Simulation summary

| Crystal | Space group | System | Theory | Remark | Result | measured |
|---|---|---|---|---|---|---|
| gallium aluminum selenide (Ga2Al3Se8) | C2/m | - | r²SCAN | - | formation energy from the elements -0.76 eV atom⁻¹ | - |
| Ti-Ni-Cu-In compound TiNiCuIn | F-43m | - | GGA-PBEsol | - | minimum optical phonon frequency ω_min at the Γ point (imaginary modes negative) 134.1 1/cm | - |
| zirconium niobium titanium nitride (ZrNbTiN3) | P-3m1 | - | r2SCAN+rVV10 | - | calculated electronic band gap 0.00 eV | - |
| zirconium tantalum carbide (Zr3TaC) | Pm-3m | - | r²SCAN | - | formation energy from the elements -0.23 eV atom⁻¹ | - |
| NiAs-type ScTe | P63/mmc | +1% strain applied along the [1-100] axis | GGA-PBEsol | - | density of states within about 0.2 eV of the Fermi energy 0.798 states/eV per atom | - |
| In2AlPAs2 | P3m1 | - | GGA-PBEsol | - | mean atomic volume 25.4 Å^3/atom | - |
| Ca3SeC3 | P-6m2 | - | rev-vdW-DF2 | - | minimum optical phonon frequency ω_min at the Γ point (imaginary modes negative) 74.83 1/cm | - |
| Sr2SiS4 | P21/m | - | DSH | - | calculated electronic band gap 4.81 eV | band gap 4.35 eV (monoclinic P21/m, powder, diffuse reflectance) |
| AsOF | Pna21 | +3% uniaxial strain along [001] | r2SCAN+D3(BJ) | - | a-axis length 5.905 Å; length of lattice vector b 7.719 Å; cell length c 4.456 Å; crystal density 3.595 g/cm^3; ⟨d_NN⟩ 1.769 Å; distance from oxygen to the closest atom in its first coordination shell 1.774 Å | - |
| CN | Pnnm | - | GGA-PBEsol | - | minimum optical phonon frequency ω_min at the Γ point (imaginary modes negative) 288.6 1/cm | - |
| AlSiSe | R-3m | on the lattice of AlSiS | TASK | - | calculated electronic band gap 1.58 eV | - |
| scandium aluminum silicide (ScAl2Si2) | P-3m1 | - | PET-OMAD-S (machine-learned potential) | - | B_0 84 GPa | - |
| Ba-La-Mg compound Ba10LaMg | I4/mmm | - | HSE | doubtful: it relaxed to a cell whose proportions differ from the given one's by over 8% | density of states within about 0.4 eV of the Fermi energy 1.282 states/eV per atom | - |
| Ag-Al compound Ag4Al | I4/m | - | r²SCAN | - | mean atomic volume 16.8 Å^3/atom | - |
| MgAg2SiS4 | P-42m | - | GGA-PBEsol | - | second-order elastic constant C13 58.01 GPa; second-order elastic constant C33 84.92 GPa; second-order elastic constant C44 25.65 GPa; Poisson's ratio (Voigt–Reuss–Hill average) 0.374; v_L (polycrystal) 4.858 km/s; speed of sound (shear waves, polycrystal) 2.182 km/s | - |
| Zr4PdPt3Ge4 | P-43m | - | LDA (VWN) | - | calculated electronic band gap 0.99 eV | - |
| Au7Sn | Fm-3m | - | HSE | - | formation energy from the elements -0.01 eV atom⁻¹ | - |
| Hg3GeSe4 | C2 | - | rVV10 | - | reciprocal of the direction-averaged inverse hole effective mass 0.875 m0; Voigt–Reuss–Hill shear modulus 8.18 GPa; Young's modulus (Voigt–Reuss–Hill average) 21.99 GPa; Poisson's ratio (Voigt–Reuss–Hill average) 0.344 | - |
| strontium gold indium germanide (SrAuIn2Ge) | I4mm | +1% strain applied along the [110] axis | OFR2 | - | density of states within about 0.2 eV of the Fermi energy 0.253 states/eV per atom; strain energy per atom 0.747 meV/atom; σ (uniaxial, tension positive) 0.740 GPa | - |
| ZrV2S2Se4 | C2/m | - | r2SCAN+rVV10 | - | crystal density 4.989 g/cm^3; ⟨d_NN⟩ 2.457 Å; a-axis length 13.61 Å; length of lattice vector b 3.478 Å; cell length c 8.479 Å; β (conventional cell) 108.1 deg | - |
| Zr3S2Se4 | R3 | +2% strain applied along the [0001] axis | PET-OMat-S+D3(BJ) (machine-learned potential) | - | mean atomic volume 24.0 Å^3/atom | - |
| K2Mg2Si2O7 | P-31m | at 1.5 GPa | SCAN | - | mean atomic volume 11.1 Å^3/atom | - |
| vanadium iron fluoride (VFeF6) | R-3 | - | HSE12 | - | net magnetization 0.38 μB per atom | - |
| BaSrCuZn | R3m | on the lattice of BaSrPtZn | LDA | doubtful | average Fermi velocity 4.373 10⁵ m/s | - |
| yttrium lanthanum gallium nitride (Y2LaGaN) | P4/mmm | - | PET-MAD-S 1.6 (machine-learned potential) | - | second-order elastic constant C44 31.16 GPa; Poisson's ratio (Voigt–Reuss–Hill average) 0.248; v_L (polycrystal) 4.787 km/s; speed of sound (shear waves, polycrystal) 2.772 km/s; Debye temperature (elastic) 321.4 K | - |
| Pt-Cu-In compound Pt2CuIn | Fm-3m | - | BEEF-vdW | - | formation energy from the elements -0.30 eV atom⁻¹ | - |
| hexagonal La2O3 | P-3m1 | +0.8% biaxial strain in the (10-10) plane | r²SCAN | without LO-TO splitting | maximum zone-center phonon frequency (no LO-TO splitting) 440 1/cm | unstrained La2O3 (P-3m1): highest zone-centre phonon 408 cm⁻¹ (single crystal, Raman spectroscopy) |
| tungsten ruthenium silicide (WRu3Si4) | R3 | strained +0.75% in shear between [11-20] and [1-100] | r2SCAN+SOC | - | calculated electronic band gap 0.00 eV | - |
| ordered GaSbSe0.5S0.5Te2 | P2/m | - | rVV10 | - | formation energy from the elements -0.19 eV atom⁻¹ | - |
| lithium iron fluoride (LiFeF6) | R-3 | strained +5.4% in shear between [0001] and [11-20] | PET-OMat-S (machine-learned potential) | - | minimum optical phonon frequency ω_min at the Γ point (imaginary modes negative) 84.28 1/cm | - |
| ordered In0.75Ga0.25Te0.25Se0.5S0.25 | Cm | - | r2SCAN+D3(BJ) | - | average distance between In and its 4 nearest neighbours 2.689 Å; average distance between Ga and its 4 nearest neighbours 2.499 Å | - |
| TiSi2C3 | I-4m2 | - | GGA-PBEsol | - | second-order elastic constant C13 139.9 GPa; second-order elastic constant C33 327.0 GPa; second-order elastic constant C44 65.87 GPa; Poisson's ratio (Voigt–Reuss–Hill average) 0.321; v_L (polycrystal) 9.439 km/s; speed of sound (shear waves, polycrystal) 4.850 km/s | - |